DFT results

Calculations on Li2PtAl3O6 (R-3m, rhombohedral) with r²SCAN yield a volume per atom of 8.8 Å³/atom. With r²SCAN, we obtain for CeHf7O16 (C2, monoclinic) an incompressibility of 157 GPa. With r²SCAN, we obtain for the (21-31) facet of AlSi7C7N (R3m, rhombohedral) (remark: may be polar) a γ_surf of 3.26 J/m2. With r²SCAN, we obtain for antiperovskite manganese copper nitride (remark: the magnetic order is undecided) a net magnetic moment μ of 2.14 Bohr magnetons per atom. Calculations on the (11-20) facet of GaAlSi2As2 (P6_3mc, hexagonal) with r2SCAN+rVV10 yield a γ_surf of 1.12 J/m2. With AMSET without the carriers' screening of phonons (r2SCAN's bands fitted to HSE06's, with spin-orbit coupling), we obtain for Ba3Al2Sb4 (C2/c) (temperature: 900, bands: hse06, carriers: holes, doping: 19) a S (AMSET, p = 10¹⁹ cm⁻³, T = 900 K) of 332 μV K⁻¹, a p-type PF_max (AMSET, 900 K) of 4.0 μW/(cm K²), a (S²σ)_max for hole doping along the highest-PF axis (AMSET, T = 900 K) of 7.1 μW/(cm K²), a ratio of the maximum p-type power factor along the best axis to the worst-axis power factor at the same carrier concentration (AMSET, 900 K) of 3.3 and a p-type zT_max at 900 K for an assumed κ_lat of 0.30. Calculations on the (001) facet of Zn2AuGaTe4 (I-42m, tetragonal) with r2SCAN+rVV10 yield a γ_surf of 0.50 J/m2. With HSE06+D3, we obtain for CdAu2SiTe4 (I-42m, tetragonal) a computed E_gap of 0.53 eV. With GGA-PBEsol, we obtain for Hf2IrAl3 (P6_3/mmc, hexagonal) a volume per atom of 16.4 Å³/atom. With r2SCAN+U, we obtain for Cs5Tl3Ni8Cr12O48 (P1, triclinic) a formation energy per atom of -1.69 eV/atom. With r²SCAN, we obtain for the (110) facet of boron oxide (Pbcn, orthorhombic) an ionization energy of 8.23 eV. With r²SCAN, we obtain for CsAu2Zn2 (I4/mmm, tetragonal) a net magnetic moment μ of 0.00 Bohr magnetons per atom. Calculations on Ag2CdSiTe4 (I-42m, tetragonal) (temperature: 300) with Boltzmann equation in r2SCAN+rVV10 yield a mean κ_lat at T = 300 K obtained by solving the phonon Boltzmann equation with r2SCAN force constants of 0.79 W m-1 K-1, a r2SCAN BTE phonon thermal conductivity κ_ph in the direction of poorest heat conduction at 300 K of 0.64 W m-1 K-1, a κ_L,max/κ_L,min at 300 K (r2SCAN, BTE) of 1.34, a r2SCAN BTE mode-averaged phonon linewidth normalized by frequency at 300 K of 5.32 % and a ratio of coherence conductivity κ_c to total lattice thermal conductivity κ_L at 300 K (BTE with the r2SCAN functional) of 12.86 %. With GGA-PBEsol, we obtain for the (111) facet of Zr4Au2B (Fd-3m, cubic) a γ_surf of 1.74 J/m2. With r2SCAN+U, we obtain for WSiO4 (I41/amd) a computed direct gap E_g^dir of 1.49 eV. With AMSET without the carriers' screening of phonons (r2SCAN's bands fitted to HSE06's, with spin-orbit coupling), we obtain for AgCuInGaTe4 (I-4, tetragonal) a POP share of the total electron scattering rate at 300 K (pure crystal) of 94 %, a best-to-worst-axis S²σ ratio at 300 K from AMSET, at the electron concentration that maximizes the best-axis S²σ of 1.1, a maximum n-type power factor along the best axis at 300 K (AMSET) of 6.7 μW/(cm K²), a σ (AMSET, n_e = 10¹⁹ cm⁻³, T = 300 K) of 851 S/cm and an electron drift mobility μ computed using AMSET at a carrier density of 10¹⁹ cm⁻³ and 300 K of 531 cm² V⁻¹ s⁻¹. Calculations on the (001) facet of Na2InAlSn4 (P2_1, monoclinic) with r²SCAN yield a γ_surf of 0.65 J/m2. Calculations on the (001) facet of MgAl2Te4 (I-42m, tetragonal) with r2SCAN+rVV10 yield an ionization energy of 5.12 eV. Measurements on GaSe (phase not stated) find a formation enthalpy of -38 kcal/mol (298 K). With r2SCAN+rVV10, we obtain for gallium selenide (Pnnm, orthorhombic) a formation energy per atom of -0.57 eV/atom. With r²SCAN, we obtain for Na2CdGeO4 (Pmn2_1, orthorhombic) an electron effective mass m* of 0.37 m_e. Calculations on Na2PbNiO4 (C2/c, monoclinic) (temperature: 300) with r2SCAN+U yield a 4-phonon to total scattering rate ratio τ_4ph⁻¹/τ_tot⁻¹ for heat-carrying modes (phonon BTE, r2SCAN+U, 300 K) of 10.6 % and a thermal-conductivity-weighted median phonon mean free path Λ_50 at 300 K (Boltzmann transport, r2SCAN with Hubbard U) of 45.6 nm. Calculations on ScHfB4 (Pmma, orthorhombic) with r²SCAN yield a modulus of rigidity of 233 GPa and a modulus of elasticity of 521 GPa. Calculations on YPt3B (P4mm, tetragonal) with r²SCAN yield a phonon-limited resistivity at 300 K along the most conductive direction (r2SCAN) of 8.12 micro-ohm cm, a ratio of the largest to the smallest principal resistivity calculated with r2SCAN of 1.26, a phonon-limited resistivity at 77 K from the Ziman formula (r2SCAN) of 1.64 micro-ohm cm, a phonon-limited temperature coefficient of resistivity α (r2SCAN, 300 K) of 0.378 % per K, a Drude scattering time τ at 300 K of 28.8 fs and an unscreened plasma frequency ω_p from the r²SCAN functional of 4.25 eV. With rev-vdW-DF2, we obtain for Sn2AsTe (R-3m, rhombohedral) a theoretical density of 6.57 g/cm^3, an energy relative to competing phases of 34 meV/atom and a total density of states (TDOS) at E_F of 0.62 per eV per atom. With r2SCAN+U, we obtain for SrThV2O6 (P2_1/m, monoclinic) a volume per atom of 12.1 Å³/atom. Measurements on NaNbS2 (P63/mmc) find a volume of 17.81 Å³/atom (diffraction). With r2SCAN+rVV10, we obtain for NaNbS2 (P6_3/mmc, hexagonal) a volume per atom of 17.7 Å³/atom. As measured, MgTi2O5 (Cmcm) has a refractive index of 2.19 (at 589 nm, middle principal value). With HSE06, on the structure from r2SCAN, of the electrons alone, at long wavelengths, we obtain for pseudobrookite-type magnesium dititanate a n (HSE06) of 2.073 and a birefringence at the HSE06 level of 0.108. With r2SCAN+rVV10, we obtain for the (001) facet of BeInAlSiAs4 (I-4, tetragonal) a γ_surf of 1.06 J/m2. With r²SCAN, we obtain for GaSeCl (Pnnm, orthorhombic) a smallest direct gap of the r2SCAN band structure underlying the model of 3.16 eV. Calculations on BeInAsTe (R3m, rhombohedral) with r2SCAN+rVV10 yield a theoretical density of 5.31 g/cm^3, an energy relative to competing phases of 39 meV/atom and a cohesive energy per atom of 3.40 eV/atom. Calculations on ordered ZnTe0.75S0.25 (Pmn2_1, orthorhombic) with r2SCANh, of the electrons alone, at long wavelengths yield a double refraction of 0.029 and a real part of the refractive index of 2.609. With HSE, we obtain for orthorhombic perovskite ScVO3 a maximum atomic magnetic moment μ_max of 1.51 Bohr magnetons, a saturation magnetisation μ_0M_s of 0.00 T and a lowest energy among non-FM spin configurations, referenced to FM of -2 meV per magnetic atom.